DFT results

As measured, CuAlO2 (delafossite, R-3m) has a thermal conductivity of 3.5 W/(m K) (298 K, bulk material). Boltzmann equation in PET-MAD, on a structure that the potential relaxed and DFT didn't gives hexagonal copper aluminum oxide (CuAlO$_{2}$) (space group P6$_{3}$/mmc) (temperature: 300) a mean phonon thermal conductivity κ$_{ph}$ at 300 K from the Peierls-Boltzmann equation with a learned interatomic potential of 57.42 W m⁻¹ K⁻¹, a lattice thermal conductivity (LTC) along the highest-LTC direction, MLFF-based BTE, 300 K of 64.45 W m⁻¹ K⁻¹, a lowest principal lattice thermal conductivity (LTC) at 300 K from a phonon BTE calculation with a machine learning potential (MLP) of 53.91 W m⁻¹ K⁻¹, a highest-to-lowest directional ratio of lattice thermal conductivity κ$_{l}$ at 300 K obtained by solving the BTE with a machine learning potential (MLP) of 1.20, a Tr(κ$_{L}$)/3 of the isotope-pure crystal at 300 K from the phonon Boltzmann equation with an ML interatomic potential of 58.86 W m⁻¹ K⁻¹ and a mean ratio of phonon linewidth to phonon frequency at 300 K from the Boltzmann equation with MLIP force constants of 1.18 %.
Boltzmann equation in PET-OMat, on a structure that the potential relaxed and DFT didn't gives tetragonal CuHg$_{3}$O$_{4}$ (space group P$\bar{4}$) (temperature: 300) a mean phonon thermal conductivity κ$_{ph}$ at 300 K from the Peierls-Boltzmann equation with a learned interatomic potential of 0.84 W m⁻¹ K⁻¹, a lattice thermal conductivity (LTC) along the highest-LTC direction, MLFF-based BTE, 300 K of 0.96 W m⁻¹ K⁻¹, a lowest principal lattice thermal conductivity (LTC) at 300 K from a phonon BTE calculation with a machine learning potential (MLP) of 0.60 W m⁻¹ K⁻¹, a highest-to-lowest directional ratio of lattice thermal conductivity κ$_{l}$ at 300 K obtained by solving the BTE with a machine learning potential (MLP) of 1.62, a Tr(κ$_{L}$)/3 of the isotope-pure crystal at 300 K from the phonon Boltzmann equation with an ML interatomic potential of 0.84 W m⁻¹ K⁻¹ and a mean ratio of phonon linewidth to phonon frequency at 300 K from the Boltzmann equation with MLIP force constants of 5.50 %.
Boltzmann equation in PET-OMat, on a structure that the potential relaxed and DFT didn't gives tetragonal Pt$_{2}$VO$_{6}$ (space group I4/m) (temperature: 300, grain: 50) a mean phonon thermal conductivity κ$_{ph}$ at 300 K from the Peierls-Boltzmann equation with a learned interatomic potential of 27.23 W m⁻¹ K⁻¹, a lattice thermal conductivity (LTC) along the highest-LTC direction, MLFF-based BTE, 300 K of 46.38 W m⁻¹ K⁻¹, a lowest principal lattice thermal conductivity (LTC) at 300 K from a phonon BTE calculation with a machine learning potential (MLP) of 17.65 W m⁻¹ K⁻¹, a highest-to-lowest directional ratio of lattice thermal conductivity κ$_{l}$ at 300 K obtained by solving the BTE with a machine learning potential (MLP) of 2.63, a Tr(κ$_{L}$)/3 of the isotope-pure crystal at 300 K from the phonon Boltzmann equation with an ML interatomic potential of 27.38 W m⁻¹ K⁻¹ and a mean ratio of phonon linewidth to phonon frequency at 300 K from the Boltzmann equation with MLIP force constants of 0.53 %.
Boltzmann equation in PET-MAD, on a structure that the potential relaxed and DFT didn't gives Y3SbO3 (space group C2/c) (temperature: 300) a mean phonon thermal conductivity κ$_{ph}$ at 300 K from the Peierls-Boltzmann equation with a learned interatomic potential of 3.09 W m⁻¹ K⁻¹, a lattice thermal conductivity (LTC) along the highest-LTC direction, MLFF-based BTE, 300 K of 4.31 W m⁻¹ K⁻¹, a lowest principal lattice thermal conductivity (LTC) at 300 K from a phonon BTE calculation with a machine learning potential (MLP) of 1.42 W m⁻¹ K⁻¹, a highest-to-lowest directional ratio of lattice thermal conductivity κ$_{l}$ at 300 K obtained by solving the BTE with a machine learning potential (MLP) of 3.03, a Tr(κ$_{L}$)/3 of the isotope-pure crystal at 300 K from the phonon Boltzmann equation with an ML interatomic potential of 3.10 W m⁻¹ K⁻¹ and a mean ratio of phonon linewidth to phonon frequency at 300 K from the Boltzmann equation with MLIP force constants of 1.56 %.
When MgO (Fm-3m) is measured, the thermal conductivity is 60 W/(m K) (295 K). Boltzmann equation in PET-MAD, on a structure that the potential relaxed and DFT didn't predicts that cubic magnesium oxide (MgO) (space group Fm$\bar{3}$m) (temperature: 300) has a mean phonon thermal conductivity κ$_{ph}$ at 300 K from the Peierls-Boltzmann equation with a learned interatomic potential of 53.96 W m⁻¹ K⁻¹, a lattice thermal conductivity (LTC) along the highest-LTC direction, MLFF-based BTE, 300 K of 53.96 W m⁻¹ K⁻¹, a lowest principal lattice thermal conductivity (LTC) at 300 K from a phonon BTE calculation with a machine learning potential (MLP) of 53.96 W m⁻¹ K⁻¹, a highest-to-lowest directional ratio of lattice thermal conductivity κ$_{l}$ at 300 K obtained by solving the BTE with a machine learning potential (MLP) of 1.00, a Tr(κ$_{L}$)/3 of the isotope-pure crystal at 300 K from the phonon Boltzmann equation with an ML interatomic potential of 62.68 W m⁻¹ K⁻¹ and a mean ratio of phonon linewidth to phonon frequency at 300 K from the Boltzmann equation with MLIP force constants of 0.72 %.
Boltzmann equation in PET-MAD, on a structure that the potential relaxed and DFT didn't predicts that rhombohedral ThZr$_{6}$Ni$_{7}$In$_{3}$PbBi$_{3}$ (space group R3) (temperature: 300) has a mean phonon thermal conductivity κ$_{ph}$ at 300 K from the Peierls-Boltzmann equation with a learned interatomic potential of 4.60 W m⁻¹ K⁻¹, a lattice thermal conductivity (LTC) along the highest-LTC direction, MLFF-based BTE, 300 K of 4.76 W m⁻¹ K⁻¹, a lowest principal lattice thermal conductivity (LTC) at 300 K from a phonon BTE calculation with a machine learning potential (MLP) of 4.52 W m⁻¹ K⁻¹, a highest-to-lowest directional ratio of lattice thermal conductivity κ$_{l}$ at 300 K obtained by solving the BTE with a machine learning potential (MLP) of 1.05, a Tr(κ$_{L}$)/3 of the isotope-pure crystal at 300 K from the phonon Boltzmann equation with an ML interatomic potential of 4.62 W m⁻¹ K⁻¹ and a mean ratio of phonon linewidth to phonon frequency at 300 K from the Boltzmann equation with MLIP force constants of 0.86 %.
As measured, CuGaS2 (I-42d) has a thermal conductivity of 9.3 W/(m K) (295 K). Boltzmann equation in PET-MAD, on a structure that the potential relaxed and DFT didn't gives tetragonal copper gallium sulfide (CuGaS$_{2}$) (space group I$\bar{4}$2d) (temperature: 300) a mean phonon thermal conductivity κ$_{ph}$ at 300 K from the Peierls-Boltzmann equation with a learned interatomic potential of 7.61 W m⁻¹ K⁻¹, a lattice thermal conductivity (LTC) along the highest-LTC direction, MLFF-based BTE, 300 K of 7.68 W m⁻¹ K⁻¹, a lowest principal lattice thermal conductivity (LTC) at 300 K from a phonon BTE calculation with a machine learning potential (MLP) of 7.58 W m⁻¹ K⁻¹, a highest-to-lowest directional ratio of lattice thermal conductivity κ$_{l}$ at 300 K obtained by solving the BTE with a machine learning potential (MLP) of 1.01, a Tr(κ$_{L}$)/3 of the isotope-pure crystal at 300 K from the phonon Boltzmann equation with an ML interatomic potential of 7.65 W m⁻¹ K⁻¹ and a mean ratio of phonon linewidth to phonon frequency at 300 K from the Boltzmann equation with MLIP force constants of 3.17 %.
Boltzmann equation in PET-MAD, on a structure that the potential relaxed and DFT didn't predicts that cubic ZrIrP (space group F$\bar{4}$3m) (temperature: 300) has a mean phonon thermal conductivity κ$_{ph}$ at 300 K from the Peierls-Boltzmann equation with a learned interatomic potential of 6.80 W m⁻¹ K⁻¹, a lattice thermal conductivity (LTC) along the highest-LTC direction, MLFF-based BTE, 300 K of 6.80 W m⁻¹ K⁻¹, a lowest principal lattice thermal conductivity (LTC) at 300 K from a phonon BTE calculation with a machine learning potential (MLP) of 6.80 W m⁻¹ K⁻¹, a highest-to-lowest directional ratio of lattice thermal conductivity κ$_{l}$ at 300 K obtained by solving the BTE with a machine learning potential (MLP) of 1.00, a Tr(κ$_{L}$)/3 of the isotope-pure crystal at 300 K from the phonon Boltzmann equation with an ML interatomic potential of 6.88 W m⁻¹ K⁻¹ and a mean ratio of phonon linewidth to phonon frequency at 300 K from the Boltzmann equation with MLIP force constants of 1.58 %.